{"compound": "Ge9 Si1", "space_group": "R3m, rhombohedral", "method": "MACE-MPA-0 (machine-learned potential)", "atomic volume [Å³ per atom]": 23}
{"compound": "Au1 Ir1 Sc4", "space_group": "P4/mmm, tetragonal", "method": "r²SCAN", "remark": "doubtful; without LO-TO splitting", "highest phonon wavenumber at q = 0 (without LO–TO splitting) [1/cm]": 256}
{"compound": "Cu1 Si1 Zn1", "space_group": "F-43m, cubic", "method": "r²SCAN", "D_calc [g cm⁻³]": 5.811, "⟨dNN⟩ [Å]": 2.442, "lattice parameter a [Å]": 5.641, "⟨d⟩ from the Zn site to its 4 NNs [Å]": 2.442}
{"compound": "LaPdBi2", "space_group": "P4/nmm", "method": "HSE", "elastic stiffness c33 [GPa]": 90.66, "elastic stiffness c44 [GPa]": 19.54, "Poisson's ratio (Voigt–Reuss–Hill average)": 0.315, "polycrystalline P-wave velocity [km/s]": 3.093, "isotropic aggregate VS [km/s]": 1.608, "elastic-constant Debye temperature TD [K]": 178.0}
{"compound": "MgCd2CuO4", "space_group": "R3m", "method": "HSE", "remark": "doubtful: it includes the strain energy of another functional's geometry", "E_form [eV per atom]": -1.2}
{"compound": "Re1 S3 Te1 V1", "space_group": "P3m1, trigonal", "system": "at the lattice parameters of MoReS3Te", "method": "PBEsol+SOC", "density of electronic states g(E) within roughly 0.2 eV on either side of the Fermi level [states/eV per atom]": 0.790, "largest on-site spin moment [μB]": 0.333, "largest magnitude of the atomic orbital moment μL [μB]": 0.004}
{"compound": "Cd5Se3Te2", "space_group": "Immm", "method": "r²SCAN", "density of electronic states g(E) within roughly 0.2 eV on either side of the Fermi level [states/eV per atom]": 0.167}
{"compound": "orthorhombic tridymite (silicon dioxide)", "space_group": "C222_1, orthorhombic", "method": "HSE", "calculated smallest valence-to-conduction band gap at the same k-point [eV]": 7.408, "experiment": "SiO2 (P42/mnm): optical gap = 8.75 eV (single crystal, 290 K, optical absorption threshold)"}
{"compound": "Nb2 Ni1 Ru1", "space_group": "P4/mmm, tetragonal", "system": "at the lattice parameters of W2RuNi", "method": "r²SCAN", "⟨dNN⟩ [Å]": 2.695, "⟨d⟩ from the Nb site to its 12 NNs [Å]": 2.698}
{"compound": "Nb3 Ni1", "space_group": "Pm-3n, cubic", "system": "at the lattice parameters of Nb3Pt", "method": "HSE", "density of electronic states g(E) within roughly 0.2 eV on either side of the Fermi level [states/eV per atom]": 0.593, "largest on-site spin moment [μB]": 0.000}
{"compound": "Ge1 Hf1 O3", "space_group": "P2_1/m, monoclinic", "method": "MN15-L", "remark": "doubtful", "hole effective mass (harmonic mean over directions) [m_e]": 1.627}
{"compound": "Ge1 O6 Sn2 Sr1", "space_group": "Imm2, orthorhombic", "method": "TASK", "calculated smallest valence-to-conduction band gap at the same k-point [eV]": 3.325}
{"compound": "Li1 N1 O1 Ti1", "space_group": "Pmmn, orthorhombic", "method": "SevenNet-l3i5+D3(BJ) (machine-learned potential)", "E_form [eV per atom]": -2.1}
{"compound": "Al1 Ga1 Sr1 Te4", "space_group": "P4/nbm, tetragonal", "method": "PET-OMat-S (machine-learned potential)", "elastic stiffness c44 [GPa]": 13.89, "Poisson's ratio (Voigt–Reuss–Hill average)": 0.251, "polycrystalline P-wave velocity [km/s]": 2.844, "isotropic aggregate VS [km/s]": 1.641, "elastic-constant Debye temperature TD [K]": 167.1}
{"compound": "Cu1 Ti1 Zr2", "space_group": "P4/mmm, tetragonal", "method": "r²SCAN", "density of electronic states g(E) within roughly 0.2 eV on either side of the Fermi level [states/eV per atom]": 0.753, "Fermi velocity averaged over the Fermi surface [10⁵ m/s]": 2.968}
{"compound": "LuZn2In", "space_group": "Fm-3m", "method": "r²SCAN", "electron-phonon mass enhancement parameter λ": 0.283, "electron mean free path λ (300 K) [nm]": 12.87}